Task: estimate the Tersoff (force field) result for GeSi3 [Pmn21] (-0.75% biaxial strain in the (001) plane) (remark: without LO-TO splitting).
Answer: maximum zone-center phonon frequency (no LO-TO splitting) 529 cm^-1
Measurements on Si0.75Ge0.25 (diamond-type random alloy, Fd-3m) find a highest zone-centre phonon of 502 cm⁻¹ (film, 300 K, Raman scattering).

Q: What does PET-OMat-S (machine-learned potential) give for CdPbTe2 [R-3m] (+0.5% biaxial strain parallel to (0001))?
A: The V/N is 32 Å³ per atom.

Task: estimate the DFT-PBE result for NbZr2TiSi4 [Pmmm].
Answer: V/N 17 Å³ per atom

Q: What does AM05 give for PtNi2 [P-3m1]?
A: The V/N is 12 Å³ per atom.

Q: What does DFT-r2SCAN give for lithium hexafluoromanganate(IV) (Li2MnF6) [P42/mnm]?
A: The theoretical band gap E_g is 3.5 eV.

Q: What does DFT (LDA) give for La2CoAlO6 [P4/mmm] (remark: doubtful)?
A: The N(E) within ~0.2 eV of E_F is 0.294 states/eV per atom.

Task: estimate the PET-MAD-S 1.6 (machine-learned potential) result for tantalum(V) oxide (Ta2O5) [Cmmm] (+3% biaxial strain parallel to (001)).
Answer: V/N 15 Å³ per atom
In the lab, unstrained Ta2O5 (Pmmm) shows a volume of 12.73 Å³/atom (diffraction).

Q: What does DFT-PBE give for silver monoxide (AgO) [P42/mmc] (+0.8% biaxial strain parallel to (001))?
A: The V/N is 15 Å³ per atom.
In the lab, unstrained AgO (C2/c) shows a volume of 13.33 Å³/atom (diffraction).

Q: What does DFT-r2SCAN give for ordered Hg0.25Zn0.75Se0.5Te0.5 [Pmm2]?
A: The theoretical E_g (direct) is 0.776 eV.

Task: estimate the DFT-r2SCAN result for HfY2GeO7 [Cm] (pressure: 5 GPa).
Answer: theoretical E_g (direct) 3.058 eV

Task: estimate the DFT-PBE result for B2 caesium bromide.
Answer: V/N 42 Å³ per atom

Q: What does DFT-PBEsol give for aluminium arsenide (AlAs) [Pa-3]?
A: The frequency of the lowest Γ-point optical mode (negative values denote imaginary frequencies) is 80.52 cm^-1.

Q: What does PBE+U give for PdMn4O5 [P2/m]?
A: The length of lattice vector a is 5.185 Å, the unit cell dimension b is 5.607 Å, the length of lattice vector c is 9.103 Å and the conventional unit cell angle β is 104.8 °.

Task: estimate the r²SCAN+rVV10 result for TiS2 [P-3m1] (remark: without LO-TO splitting).
Answer: maximum zone-center phonon frequency (no LO-TO splitting) 380 cm^-1

Task: estimate the DFT-PBEsol result for Pb4CGe3 [Amm2].
Answer: V/N 28 Å³ per atom

Q: What does DFT-PBE give for a sheet of W2MoS4Se2?
A: The theoretical band gap E_g is 1.8 eV.

Q: What does DFT-PBEsol give for ordered PtGe0.5Si0.5 [P21]?
A: The N(E) within ~0.2 eV of E_F is 0.229 states/eV per atom.

Q: What does DFT (LDA) give for MnNi2Sb [P63/mmc]?
A: The N(E) within ~0.2 eV of E_F is 0.676 states/eV per atom, the spin polarization near E_F is -10.67 % and the maximum local spin moment is 3.377 Bohr magnetons.

Task: estimate the PBE+D3(BJ) result for PbMg7Se6Te2 [Amm2].
Answer: theoretical band gap E_g 1.8 eV

Task: estimate the SevenNet-0 (machine-learned potential) result for Mg2Sn3O5 [R3m] (remark: without LO-TO splitting).
Answer: maximum zone-center phonon frequency (no LO-TO splitting) 521 cm^-1

Task: estimate the DFT (LDA) result for Sn2VS6 [P-3m1] (remark: doubtful: it includes the strain energy of another functional's geometry).
Answer: formation energy from the elements -0.6 eV per atom

Q: What does CHGNet 0.3.0 (machine-learned potential) give for alpha-Zr [P63/mmc]?
A: The G_Hill is 9.27 GPa, the Young's modulus E in the Hill approximation is 26.91 GPa, the E − E(P6/mmm) is -28.28 meV/atom, the ν_H is 0.452, the longitudinal sound velocity v_l (polycrystalline) is 4.054 km s⁻¹ and the polycrystalline transverse sound velocity is 1.198 km s⁻¹.
In the lab, Zr (P63/mmc) shows a shear modulus of 35 GPa (hcp), a Young's modulus of 90 GPa, a Poisson's ratio of 0.35 (α (hcp), 298 K), a longitudinal speed of sound of 4.65 km/s (polycrystal, 293 K) and a transverse speed of sound of 2.3 km/s.

Q: What does r²SCAN+D3(BJ) give for Al4TeSeS2 [P3m1] (+1.5% biaxial strain in the (0001) plane)?
A: The energy relative to the unstrained structure is 4.100 meV/atom and the mean biaxial stress (tension positive) is 1.772 GPa.

Task: estimate the PET-OMat-S (machine-learned potential) result for ordered Cd0.5Zn0.5Te [P63mc].
Answer: formation energy from the elements -0.5 eV per atom

Q: What does EAM (force field) give for Ag2Cu3Al3 [C2/m]?
A: The V/N is 15 Å³ per atom.

Task: estimate the PBE+D3(BJ) result for PtSeTe [P3m1].
Answer: V/N 22 Å³ per atom

Q: What does DFT-PBEsol give for FeCo [Pmm2] (-3% biaxial (001) strain at constant perpendicular cell length) (remark: doubtful)?
A: The N(E) within ~0.2 eV of E_F is 0.963 states/eV per atom and the energy relative to the unstrained structure is 35.84 meV/atom.

Task: estimate the PBE+D3 result for Si2CGe [Pmn21] (remark: doubtful: it includes the strain energy of another functional's geometry).
Answer: formation energy from the elements 0.2 eV per atom

Q: What does HSE06@PBE give for ordered Ga1.5Al0.5O3 [Cm] (pressure: 8 GPa)?
A: The theoretical E_g (direct) is 4.715 eV.
Experimentally, Ga1.5Al0.5O3 (alloy, monoclinic beta, C2/m) has a band gap of 5.15 eV (film, XPS energy loss onset).

Q: What does r²SCAN+rVV10 give for h-BN [P63/mmc] (at 1.5 GPa)?
A: The theoretical band gap E_g is 3.9 eV.
When BN (hexagonal, P63/mmc) at ambient pressure is measured, the band gap is 6.4 eV (approximate).

Task: estimate the HSE06@PBE result for beta-YDS (uniaxial strain ε = +2% along [001]).
Answer: theoretical E_g (direct) 6.700 eV

Task: estimate the DFT-PBEsol result for a two-dimensional (2D) nanosheet of ordered HfS1.5Se0.5.
Answer: E_vac − E_VBM 5.9 eV